Computed values

crystal & symmetry & case & method & volume [Å³ per atom] & experiment \\
\hline
ZrCoAs & F-43m & - & DFT (PBE) & 16.6 & - \\
CoIr$_3$Sb$_4$Zr$_4$ & P-43m, No. 215 & - & DFT (PBEsol) & 20.2 & - \\
AlAs$_2$In$_3$P$_2$ & Pmm2, No. 25 & - & DFT (PBEsol) & 25.3 & - \\
Fe3Co2Ni & P4/mmm & +1% biaxial strain in the (100) plane & DFT (PBE) & 11.6 & - \\
CoNi$_3$ & R-3m, No. 166 & (0001) biaxial strain, ε = +3% & PET-OMat-S (machine-learned potential) & 11.2 & - \\
Mn$_2$NdO$_8$Sr$_3$ & Amm2, No. 38 & - & PBE+U & 13.5 & - \\
Sc3C2F & P-3m1 & - & SevenNet-0 (machine-learned potential) & 13.1 & - \\
Co$_2$NiPdPt$_2$ & C2/m, No. 12 & (001) biaxial strain, ε = -0.5% & DFT (PBE) & 13.3 & - \\
rutile titanium(IV) oxide & - & (001) biaxial strain, ε = +1.5% & r2SCAN meta-GGA & 10.7 & unstrained TiO2 (P42/mnm): volume 10.40 Å³/atom (diffraction) \\
PtSe & Fm-3m, No. 225 & - & PET-MAD-S 1.6 (machine-learned potential) & 18.3 & - \\
Bi$_2$MnSe$_2$Te$_2$ & R3m, No. 160 & (0001) biaxial strain, ε = +1% & MACE-MPA-0+D3(BJ) (machine-learned potential) & 28.4 & - \\
Bi$_2$GaIn & R3m, No. 160 & - & SevenNet-0 (machine-learned potential) & 36.9 & - \\
In$_5$P$_2$Sb$_3$ & R3m, No. 160 & (11-20) biaxial strain, ε = -0.75% & DFT (PBEsol) & 30.5 & - \\
ScZnTlC2 & P-4m2 & at 5 GPa & RPBE & 16.6 & - \\
LiNaNbS$_6$Sb & R3, No. 146 & - & DFT (PBE) & 25.5 & - \\
Ga3PAsSb & Imm2 & - & DFT (PBE) & 24.9 & - \\